First-principles data

magnesium zinc selenide (MgZn2Se3) (space group #44) / PBEsol / lowest zone-centre optic mode frequency (negative when imaginary): 65.25 cm-1 / mean electronic dielectric constant ε∞: 6.373 / average lattice thermal conductivity at 300 K: 12.24 W m-1 K-1 / mean phonon thermal conductivity κph at 300 K, excluding phonon-isotope scattering: 12.68 W m-1 K-1 / mean long-wavelength refractive index: 2.525; vs experiment: MgZn2Se3 (alloy, P63mc): thermal conductivity 2.287 W/(m K) (295 K, photopyroelectric calorimetry)
Ti2Sn (space group P63/mmc) / PBEsol / bulk modulus B: 126 GPa
Au2In (space group Fd-3m) / HSE06 (remark: doubtful) / density of electronic states g(E) within roughly 0.2 eV on either side of the Fermi level: 0.344 states/eV per atom
zirconium titanium nitride (ZrTi2N) (space group #65), in the unit cell of ZrTi2O / r2SCAN / mean distance to the closest neighbouring atom: 2.109 Å / N-site bond length averaged over the 6 nearest neighbours: 2.134 Å
V2Ta Laves phase (space group #227) / r2SCAN+SOC / density of electronic states g(E) within roughly 0.2 eV on either side of the Fermi level: 1.333 states/eV per atom
Rb3CdH5 (space group I4/mcm), +2.4% biaxial strain in the (001) plane / LDA / computed bandgap energy: 2.8 eV
monoclinic Cu2GeS3 / r2SCAN / ΔEf: -0.4 eV/atom; vs experiment: formation enthalpy -213.7 kJ/mol (298 K, EMF)
intermetallic PtAl5 (space group #12) / EAM (force field) / Hill shear modulus: 43.79 GPa / Young's modulus E in the Hill approximation: 116.1 GPa / Poisson's ratio νH in the Hill approximation: 0.325 / longitudinal wave velocity of the polycrystalline aggregate: 5.383 km/s / isotropic aggregate VS: 2.738 km/s / ΘD (elastic): 365.3 K
Ga2Cu2SSe3 (space group #5) / r2SCAN / isotropic aggregate VS: 2.527 km/s / ΘD (elastic): 304.8 K
intermetallic Ru2CuNi (space group #99), in the unit cell of Ru2PtNi / HSE06 / density of electronic states g(E) within roughly 0.2 eV on either side of the Fermi level: 0.863 states/eV per atom / mean magnitude of the group velocity on the Fermi surface: 4.488 10⁵ m/s
calcium sulfide (CaS3) (space group #113) / BEEF-vdW / cell volume per atom: 21 Å3/atom
MoRu3 (space group I4/mmm) / PBEsol / cell volume per atom: 14 Å3/atom
lithium hafnium rhodium germanide (LiHfRhGe) (space group #216) / revPBE0 / cell volume per atom: 15 Å3/atom
Al2PdIr2FeTi2 (space group #115) / PBEsol / net magnetic moment μ: 0.1 μ_B/atom
intermetallic Ti2Co (space group #140), in the unit cell of Zr2Co / r2SCAN / lowest zone-centre optic mode frequency (negative when imaginary): -53.44 cm-1
intermetallic MoPd3 (space group #139) / HSE06 / density of electronic states g(E) within roughly 0.2 eV on either side of the Fermi level: 0.519 states/eV per atom / mean magnitude of the group velocity on the Fermi surface: 5.452 10⁵ m/s / Hill shear modulus: 96.36 GPa / Young's modulus E in the Hill approximation: 254.3 GPa / single-crystal elastic constant C11: 319.5 GPa / single-crystal elastic constant C12: 212.6 GPa
NaInP2Se3S3 (space group P1), on the lattice of NaAlP2Se3S3 / rVV10 / lowest zone-centre optic mode frequency (negative when imaginary): 37.38 cm-1
cesium chloride (CsCl2) (space group #139) / HSE06 / computed bandgap energy: 3.4 eV
Mg3Ba3SbAs2H3 (space group #146) / PBEsol+D3(BJ) (remark: doubtful: it relaxed to a cell whose proportions differ from the given one's by over 8%) / ΔEf: -0.9 eV/atom
intermetallic HfZrIn (space group #129) / HSEsol / cell volume per atom: 23 Å3/atom
sodium magnesium hydride (Na2MgH4) (space group #139) / HSE06 (remark: doubtful) / hole eff. mass (directional harmonic avg.): 0.953 m_0
Mg2BeHgZn2Te6 (space group C2), +4.5% shear strain between [100] and [010] / HSE06 / computed lowest direct band-gap energy E_dir: 1.947 eV
europium rhodium silicide (EuRhSi) (space group #129) / optPBE-vdW / density of electronic states g(E) within roughly 0.2 eV on either side of the Fermi level: 1.105 states/eV per atom / DOS spin polarization near EF: 52.65 % / maximum atom-resolved spin moment: 6.592 μ_B
InGaAl2Sb2As2 (space group Cm) / optB88-vdW (remark: doubtful: it includes the strain energy of another functional's geometry) / ΔEf: -0.3 eV/atom
niobium arsenide (NbAs) (space group #187) / MACE-MPA-0 (machine-learned potential) / cell volume per atom: 18 Å3/atom; vs experiment: NbAs (I41md): volume 17.39 Å³/atom (diffraction)
titanium nickel palladium germanide (Ti3NiPd2Ge3) (space group #38) / WC / density of electronic states g(E) within roughly 0.4 eV on either side of the Fermi level: 0.675 states/eV per atom
Sn3Si2 (space group Imm2), +1% uniaxial strain along [010] / r2SCAN / lattice constant a: 4.299 Å / b-axis length: 4.370 Å / unit-cell parameter c: 30.64 Å / volumetric mass density: 4.756 g/cm^3 / mean distance to the closest neighbouring atom: 2.608 Å / minimum distance from Si to its nearest neighbors: 2.477 Å
intermetallic ScAgCuIn (space group #216), (001) biaxial strain, ε = +1% / r2SCAN / lowest zone-centre optic mode frequency (negative when imaginary): 100.5 cm-1
titanium chromium tin oxide (TiCrSn2O8) (space group #71) / SOGGA (remark: doubtful: the cell and its end members may not have kept one structure) / formation energy referenced to the Cmmm phases of CrSnO4 and TiSnO4: 20.37 meV per atom
calcium platinum nitride (CaPtN) (space group #131) / HSE06 / cell volume per atom: 17 Å3/atom
ScRhPtPd (space group Pmmm) / mBEEF / ΔEf: -0.9 eV/atom
intermetallic MnCo2Pd (space group #99), under 9 GPa / r2SCAN / density of electronic states g(E) within roughly 0.2 eV on either side of the Fermi level: 0.567 states/eV per atom / mean magnitude of the group velocity on the Fermi surface: 3.614 10⁵ m/s / DOS spin polarization near EF: -51.53 % / maximum atom-resolved spin moment: 3.723 μ_B